Simulation summary

NaYS2 (R-3m); PBEsol; calculated band gap: 2.15 eV [lab value: NaYS2 (R-3m): band gap 4.01 eV (doped, band edge in photoluminescence excitation)]
CoNi2Si6 (I4/mmm), +2% uniaxial strain along [100], other dimensions held; r²SCAN; calculated band gap: 0.00 eV
RhCo4Ni (Cm, #8), +3% biaxial strain parallel to (001); PW91; net magnetization: 1.40 μB per atom
Hf2VCN2 (P3m1); PBE; formation energy: -1.29 eV/atom
KCuMnN2 (P-4m2, #115); PBEsol; mean atomic volume: 15.1 A^3/atom
CsK3Se6 (Cm); PBEsol; theoretical density: 3.878 g/cc; avg. NN distance rNN: 2.785 Å; lattice parameter along the a axis: 10.64 Å; lattice parameter b: 7.623 Å; c-axis lattice parameter: 7.645 Å; conventional unit cell angle β: 91.63 °
Cr2AlBi (P21), +3% biaxial strain in the (001) plane, other dimensions held; LDA; DOS within ~0.2 eV of EF: 1.134 states/eV per atom; degree of spin polarisation around EF: 33.61 %; maximum site-projected spin moment: 1.152 Bohr magnetons; average of the two in-plane principal stresses (tension taken as positive): 7.798 GPa
PtPdGeSi (Pm, #6), P = 7.5 GPa; PBEsol; mean atomic volume: 14.8 A^3/atom
Zn2GaSi (Fm-3m), at 4 GPa; PBEsol; mean atomic volume: 15.2 A^3/atom
SmPd2Ga2 (I4/mmm, #139), -1.6% uniaxial strain parallel to [100]; PBE; net magnetization: 1.20 μB per atom
CoFe3 (P4/mmm, #123); PBEsol; DOS within ~0.2 eV of EF: 0.668 states/eV per atom; mean Fermi speed: 3.036 10⁵ m/s; degree of spin polarisation around EF: 5.07 %; maximum site-projected spin moment: 2.570 Bohr magnetons
Al2SiO5 (C2/c, #15); PBE; theoretical density: 3.855 g/cc; avg. NN distance rNN: 1.798 Å; lattice parameter along the a axis: 9.510 Å; lattice parameter b: 4.722 Å; c-axis lattice parameter: 6.709 Å; conventional unit cell angle β: 112.1 ° [lab value: Al2SiO5 (andalusite, Pnnm): density 3.15 g/cm³ (specific gravity of mineral)]
SnFe2F6 (P4_2/mnm, #136); r²SCAN; maximum site-projected spin moment: 3.690 Bohr magnetons
Mo2SSeTe2 (P3m1, #156), +1% biaxial strain parallel to (0001); LDA; energy relative to the unstrained structure: 2.621 meV/atom; average of the two in-plane principal stresses (tension taken as positive): 2.075 GPa
Ni3Al4 (C2/m, #12); PBEsol; minimum first-shell distance around Ni: 2.375 Å; maximum first-shell bond length around nickel: 2.490 Å
SiS2 (P6_222, #180); GLLB-SC; calculated band gap: 3.78 eV
ScInO3 (R3c, #161); GW (G₀W₀@PBE); calculated band gap: 4.25 eV
BaSrTi2O6 (I4mm), +1% uniaxial strain along [100]; rigid-ion Morse (force field) (remark: doubtful); energy relative to the unstrained structure: 0.934 meV/atom; longitudinal stress in uniaxial tension (+) or compression (−): 2.373 GPa
Sr2PbTi3O9 (P4/mmm), at 8 GPa; PBE; CBM effective mass: 0.60 m₀
rutile-type VF2, -1% biaxial strain parallel to (001); PBE; orientationally averaged effective hole mass (harmonic average): 3.374 m₀; maximum site-projected spin moment: 2.697 Bohr magnetons; energy relative to the unstrained structure: 1.462 meV/atom; average of the two in-plane principal stresses (tension taken as positive): -1.417 GPa
ordered Mg0.8Cd0.2O (Immm, #71); HSE03; calculated band gap: 3.84 eV
LaYSc2O6 (R32, #155); MACE-MPA-0 (machine-learned potential); formation energy: -3.62 eV/atom
Bi7As3 (Cm, #8), -2% biaxial strain parallel to (010); LDA (remark: doubtful); DOS within ~0.2 eV of EF: 0.151 states/eV per atom
SnS (Imm2, #44); rev-vdW-DF2; maximum first-shell bond length around sulfur: 2.953 Å
Sr3CuFe2O6 (P4/mmm, #123); LDA; mean atomic volume: 12.3 A^3/atom
VSSe (P3m1, #156), -0.8% biaxial strain parallel to (0001); LDA (remark: doubtful); DOS within ~0.2 eV of EF: 0.733 states/eV per atom; maximum site-projected spin moment: 0.000 Bohr magnetons
MnWSb2 (P-3m1); LAK; density of states at the Fermi level: 1.394 states/eV per atom; maximum site-projected spin moment: 3.760 Bohr magnetons
Sc2AlN3 (P-3m1), -1.2% uniaxial strain along [0001]; PBE; CBM effective mass: 0.31 m₀
Ir2GeSi (Pmn21), -2% uniaxial strain along [100]; r²SCAN; calculated band gap: 0.00 eV
CaCdAsCl (P-6m2, #187); HSEsol; calculated Eg^dir: 0.699 eV
Cd4Zn2Se3Te3 (Cm, #8); GLLB-SC; orientationally averaged effective hole mass (harmonic average): 0.229 m₀
VO2(R), FM; PBEsol; mean atomic volume: 9.6 A^3/atom [lab value: VO2 (P42/mnm): volume 9.77 Å³/atom (diffraction)]